Relaxed structures from a DFT study of interstitial Pd in MgO (Fm-3m)

They can include metastable forms and reference structures, such as a clean host or a free molecule. Learned potentials proposed many of the starting structures, and made any amorphous part.

A periodic cell (Mg39O39Pd, charge +2), relaxed in r2SCAN with forces of up to 0.32 eV/Å left:
79
Lattice="-6.306 4.204 6.306 -6.306 -6.306 4.204 6.306 4.204 6.306" pbc="T T T"
O -2.094 -2.122 2.076
Mg -2.011 -0.083 2.056
O 0.044 0.001 2.067
Mg -4.206 -4.241 4.18
O -4.232 -2.256 4.179
Mg -2.057 -2.212 4.184
Mg -4.696 -0.472 4.153
O -1.78 -0.289 4.177
Mg 0.144 -0.028 4.182
Pd -3.149 1.056 4.179
O 0.182 2.137 4.178
Mg 2.16 2.116 4.181
Mg -1.602 2.587 4.2
O -4.181 0.031 6.101
O -2.087 2.112 6.151
Mg -6.225 -4.235 6.27
O -4.177 -4.218 6.278
Mg -4.166 -2.164 6.284
O -6.302 -2.096 6.28
O -2.1 -2.122 6.281
Mg -2 -0.069 6.298
Mg -6.378 0.043 6.29
O 0.045 0.026 6.292
O -6.342 2.112 6.289
Mg 0.086 2.101 6.311
O 2.13 2.135 6.305
Mg -4.288 2.198 6.301
O -8.423 -4.223 6.459
Mg -2.103 -2.079 8.377
O -4.155 -2.041 8.36
O -8.372 -1.936 8.381
Mg -6.146 -1.948 8.373
Mg -8.398 0.049 8.38
O -6.245 0.042 8.359
Mg -4.163 0.044 8.383
O -2.109 0.033 8.354
Mg -0.009 0.007 8.38
Mg 2.125 2.049 8.368
Mg -6.281 2.11 8.393
O -4.175 2.1 8.354
Mg -2.11 2.106 8.376
O -0.007 2.116 8.399
Mg -4.189 4.206 8.375
O -2.121 4.184 8.357
Mg -0.078 4.217 8.35
O 2.095 4.207 8.509
O -10.51 -2.069 10.484
O -6.29 -2.103 10.466
Mg -4.188 -2.094 10.49
O -2.123 -2.088 10.512
Mg -0.017 -2.098 10.472
Mg -8.422 -2.036 10.498
O -8.387 -0.01 10.482
Mg -6.289 0.006 10.486
O -4.189 -0.021 10.512
Mg -2.135 -0.032 10.483
O -0.053 -0.031 10.507
Mg -0.152 1.96 10.494
O -6.238 2.056 10.483
Mg -4.196 2.091 10.489
O -2.143 2.053 10.506
O -4.162 4.197 10.481
Mg -2.152 4.202 10.482
O -0.174 4.181 10.483
O -2.135 6.325 10.487
Mg -0.135 6.346 10.48
O 1.789 6.608 10.485
Mg -8.412 -0.002 12.583
O -6.344 -0.013 12.575
Mg -4.298 0.081 12.568
Mg -6.302 2.108 12.586
O -4.198 2.134 12.585
Mg -2.132 2.176 12.582
Mg -4.192 4.218 12.59
O -2.122 4.23 12.589
Mg -2.108 6.316 12.593
O -6.366 2.161 14.689
Mg -4.241 2.225 14.683
O -4.217 4.227 14.69

A periodic cell (Mg39O39Pd), relaxed in r2SCAN with forces of up to 0.38 eV/Å left:
79
Lattice="-6.306 4.204 6.306 -6.306 -6.306 4.204 6.306 4.204 6.306" pbc="T T T"
O -2.104 -2.127 2.072
Mg -2.063 -0.025 2.11
O 0.048 0.004 2.058
Mg -4.208 -4.231 4.176
O -4.236 -2.242 4.186
Mg -2.056 -2.203 4.188
Mg -4.65 -0.43 4.174
O -1.747 -0.328 4.18
Mg 0.128 -0.031 4.181
Pd -3.151 1.055 4.189
O 0.164 2.142 4.173
Mg 2.15 2.115 4.186
Mg -1.646 2.546 4.164
Mg -6.249 -4.222 6.244
O -4.184 -4.209 6.282
O -6.302 -2.096 6.28
Mg -4.182 -2.137 6.313
O -2.107 -2.126 6.294
O -4.298 -0.081 6.325
Mg -6.353 0.03 6.314
Mg -2.061 -0.019 6.254
O 0.044 0.021 6.294
O -6.348 2.111 6.299
Mg -4.239 2.142 6.252
Mg 0.055 2.106 6.318
O 2.119 2.094 6.28
O -1.996 2.204 6.32
Mg 2.113 4.199 6.299
O 4.195 4.207 6.31
O 2.004 4.114 8.342
Mg -0.049 4.213 8.341
O -4.165 -2.08 8.402
Mg -2.112 -2.066 8.385
Mg -6.167 -1.963 8.381
O -8.368 -1.95 8.373
Mg -8.395 0.04 8.383
O -6.285 0.038 8.396
Mg -4.179 0.034 8.377
O -2.113 0.03 8.363
Mg -0.02 0.012 8.371
Mg -6.29 2.115 8.396
O -4.187 2.112 8.353
Mg -2.104 2.119 8.362
O -0.003 2.099 8.414
Mg 2.109 2.063 8.356
Mg -4.187 4.204 8.367
O -2.112 4.224 8.381
O -10.5 -2.065 10.489
Mg -8.405 -2.053 10.508
O -6.293 -2.085 10.451
O -8.399 -0.008 10.489
Mg -6.279 0.001 10.495
O -4.185 -0.018 10.504
Mg -2.119 -0.022 10.49
O -0.012 -0.026 10.47
O -6.215 2.034 10.487
Mg -0.132 1.975 10.485
Mg -4.187 2.078 10.482
O -2.133 2.092 10.463
O -4.168 4.2 10.476
Mg -2.141 4.204 10.475
O -0.156 4.176 10.488
O -2.13 6.323 10.492
Mg -0.121 6.349 10.481
O 1.754 6.646 10.484
O -2 0.093 12.542
Mg -8.412 0.005 12.588
O -6.342 -0.008 12.573
Mg -4.234 0.028 12.618
Mg -6.301 2.108 12.586
O -4.19 2.137 12.573
Mg -2.115 2.152 12.551
Mg -4.192 4.212 12.585
O -2.113 4.221 12.584
Mg -2.111 6.318 12.601
O -6.389 2.182 14.685
Mg -4.242 2.214 14.679
O -4.205 4.224 14.683
Mg -6.314 2.101 16.776
